{"compound": "mercury(II) sulfide", "space_group": "P63/mmc, hexagonal", "method": "HSEsol", "computed E_g^dir [eV]": 0.325, "measured": "HgS (cinnabar (alpha), P3121): band gap 2.1 eV (direct)"}
{"compound": "BaCF", "space_group": "C2/m, monoclinic", "method": "hybrid DFT (HSE06)", "mean atomic volume [Å3/atom]": 21.5}
{"compound": "CaTiAs2O8", "space_group": "C2/m, monoclinic", "method": "WC", "remark": "doubtful", "directionally averaged hole effective mass (harmonic mean) [m₀]": 3.022}
{"compound": "Hf2Ge (hafnium germanide)", "space_group": "I4/mcm, tetragonal", "system": "+3% [110] uniaxial strain", "method": "vdW-DF3-opt1", "remark": "doubtful", "strain energy [meV atom⁻¹]": 9.931}
{"compound": "lead zirconate titanate 50/50", "space_group": "P4/mmm, tetragonal", "method": "rSCAN", "directionally averaged hole effective mass (harmonic mean) [m₀]": 0.468}
{"compound": "Sr2TiBiS6", "space_group": "R-3", "method": "hybrid DFT (HSE06)", "computed VBM–CBM gap [eV]": 0.00}
{"compound": "Fe-Ir-Ga compound Fe6IrGa", "space_group": "R-3m, rhombohedral", "method": "PET-OMat-S (machine-learned potential)", "remark": "without LO-TO splitting", "highest-frequency Γ mode without LO–TO splitting [cm-1]": 259}
{"compound": "SrSnO3", "space_group": "Imma", "system": "+1.2% uniaxial strain along [010]", "method": "hybrid DFT (HSE06)", "maximum first-shell bond length around tin [Å]": 2.078, "mean strain normal to the load axis [%]": -0.278}
{"compound": "Zr2Sn2S5Se3", "space_group": "P3m1, trigonal", "system": "at p = 2 GPa", "method": "HSE06+D3", "mean atomic volume [Å3/atom]": 22.7}
{"compound": "Sr4Ca2SnGeSe8", "space_group": "C2/m", "system": "+2.4% shear strain between [001] and [010]", "method": "DFT (r2SCAN)", "average nearest-neighbour interatomic distance [Å]": 2.987, "minimum first-shell coordination distance d_min of Sn [Å]": 2.993, "maximum first-shell bond length around tin [Å]": 3.065}
{"compound": "Hf3CrSe8", "space_group": "P-3m1", "method": "r²SCAN+rVV10", "magnetic moment [Bohr magnetons per atom]": 0.22}
{"compound": "InAl2P2Bi", "space_group": "Imm2", "system": "on the lattice of InAl2P2Sb", "method": "hybrid DFT (HSE06)", "computed E_g^dir [eV]": 0.720}
{"compound": "LuSc2ZnN", "space_group": "P4/mmm", "method": "hybrid DFT (HSE06)", "C33 [GPa]": 230.1, "C44 [GPa]": 85.93, "Poisson's ratio (Voigt–Reuss–Hill average)": 0.182, "isotropic aggregate V_P [km/s]": 5.906, "polycrystalline shear wave velocity [km/s]": 3.682, "Debye temperature from elastic wave velocities [K]": 460.9}
{"compound": "Ta-Ti-W compound Ta3Ti2W3", "space_group": "Immm, orthorhombic", "system": "-0.8% [001] uniaxial strain", "method": "hybrid DFT (HSE06)", "mean density of states in a window of roughly ±0.2 eV centred on E_F [states/eV per atom]": 0.718, "strain energy [meV atom⁻¹]": 0.788, "uniaxial tensile stress (negative in compression) [GPa]": -1.522}
{"compound": "ordered Mg0.8Hg0.2Se", "space_group": "R-3m, rhombohedral", "method": "DFT (r2SCAN)", "ρ [g/cc]": 5.429, "average nearest-neighbour interatomic distance [Å]": 2.753, "a [Å]": 3.910, "c-axis lattice parameter [Å]": 48.01, "average nearest-neighbor distance at the 6-coordinate Se site [Å]": 2.768}
{"compound": "LiCuSe (lithium copper selenide)", "space_group": "P63/mmc, hexagonal", "method": "SevenNet-l3i5 (machine-learned potential)", "lowest optical-branch frequency at the BZ center (negative for an imaginary mode) [cm-1]": -44.88}
{"compound": "SnO2", "space_group": "P21/c", "method": "DFT (r2SCAN)", "computed E_g^dir [eV]": 1.210, "measured": "SnO2 (tetragonal, P42/mnm): band gap 3.54 eV (300 K)"}
{"compound": "LiNbO3-type magnesium titanium trioxide", "space_group": "R3c, rhombohedral", "system": "+0.75% [1-100] uniaxial strain", "method": "DFT (r2SCAN)", "remark": "doubtful: two programs disagree under PBEsol", "conduction-band effective mass [m₀]": 1.92}
{"compound": "ferric antimonate", "space_group": "I41md, tetragonal", "system": "ε_biax = -2.4% in the (001) plane", "method": "hybrid DFT (HSE06)", "remark": "doubtful: the result may have an error that comes from the set-up or the analysis", "largest atomic spin magnetic moment [Bohr magnetons]": 4.134}
{"compound": "uranium trisilicide", "space_group": "Pm-3m, cubic", "system": "ε_biax = +1.5% in the (001) plane", "method": "DFT (PBEsol)", "remark": "without LO-TO splitting", "highest-frequency Γ mode without LO–TO splitting [cm-1]": 322}
{"compound": "Ti2V6SiGe3", "space_group": "C2, monoclinic", "method": "MACE-MPA-0 (machine-learned potential)", "E_form [eV/atom]": -0.34}
{"compound": "Zr3Te2 (zirconium telluride)", "space_group": "I4/mmm, tetragonal", "system": "ε_biax = +1.5% in the (001) plane", "method": "r²SCAN+D3(BJ)", "mean atomic volume [Å3/atom]": 25.9}
{"compound": "Ti3Nb2V2N7 (titanium niobium vanadium nitride)", "space_group": "R3m, rhombohedral", "system": "ε_biax = +0.75% in the (0001) plane", "method": "DFT (r2SCAN)", "perpendicular strain ε_⊥ along the (0001) normal [%]": -0.721}
{"compound": "manganese(IV) oxide", "space_group": "Pnnm, orthorhombic", "system": "ε_biax = +1% in the (001) plane", "method": "DFT (PBEsol)", "mean density of states in a window of roughly ±0.2 eV centred on E_F [states/eV per atom]": 0.256, "largest atomic spin magnetic moment [Bohr magnetons]": 2.426, "strain energy [meV atom⁻¹]": 2.241, "average in-plane stress (tensile positive) [GPa]": 4.276, "measured": "unstrained MnO2 (rutile, P42/mnm): ordered moment 2.34 μB (for Mn, neutron scattering)"}